Calculations on the (0001) surface of α-quartz SiO2 (P3121) (5.5 Å film) with PBE yield a ⟨dNN⟩ of 1.591 Å, a film thickness (nucleus to nucleus) of 4.704 Å and a minimum nearest-neighbour distance of 1.533 Å.

With HSE03, we obtain for VCoSi (F-43m) a calculated bandgap of 1.32 eV.

Calculations on the (100) surface of ScNi2Si2 (I4/mmm) (7.6 Å film) with PBE yield a density of states within about 0.2 eV of the Fermi energy of 0.720 states/eV per atom.

Calculations on a neutral sulfur-on-selenium antisite (SSe) in ordered CdS0.5Se0.5 (R-3m) (28-atom cell, from the pure elements) with PBE (remark: doubtful: it includes the strain energy of another functional's geometry) yield an E_form of -0.19 eV.

With PBE, we obtain for the (11-20) face of CaCu2ZrSn2 (R3m) (6.7 Å film) a surface energy σ of 1.21 J m⁻².

With PBEsol, we obtain for the (100) face of TaWMo (Fmm2) (7.9 Å film) a density of states within about 0.2 eV of the Fermi energy of 0.974 states/eV per atom.

Calculations on CoNi2Si6 (Immm) with PBE yield a density of states within about 0.4 eV of the Fermi energy of 0.189 states/eV per atom.

Calculations on ZnCdSn2O6 (R3) with PBE (remark: doubtful) yield a hole effective mass (harmonic mean over directions) of 2.624 mₑ.

Calculations on PtPdSi2 (Pmn21) with PBEsol yield a volume of 14.7 Å^3/atom.

Calculations on Fe3Si (Fm-3m) with PW91 yield a net spin moment of 1.25 μ_B/atom. Experimentally, Fe3Si (Fm-3m) has a saturation moment per atom of 1.2 μB (saturation magnetization).

Calculations on the (10-10) face of hcp Co (12.8 Å film) with RPBE yield a net spin moment of 1.63 μ_B/atom.

With PBE, we obtain for the (100) surface of AgCuAs2Te2 (Pmn21) (4.4 Å film) a surface energy σ of 0.21 J m⁻².